Within PBE, an ultrathin sheet of SnCdSeTe (in the unit cell of SnGeSeTe) (remark: doubtful) is found to have a work function of 3.8 eV.
When AuZn (Pm-3m) is measured, the bulk modulus is 138.4 GPa (single crystal, from measured elastic constants). beta′-AuZn was studied in LDA, where its bulk elastic modulus equals 160 GPa.
Experimentally, Si0.5Ge0.5 (alloy, amorphous) has an optical gap of 1.43 eV (film, hydrogenated a-Si,Ge:H, about 50 at.% Ge, magnetron sputtered, Tauc plot). Within GW (G0W0@PBEsol), ordered Si0.5Ge0.5 (space group Ama2, No. 40) (under uniaxial strain of +1.6% in the [100] direction) is found to have a theoretical bandgap energy of 0.7 eV.
Within PET-MAD-S 1.6 (machine-learned potential), GePb5C2 (space group R3m, No. 160) (remark: without LO-TO splitting) is found to have a maximum zone-center phonon frequency (no LO-TO splitting) of 642 cm-1.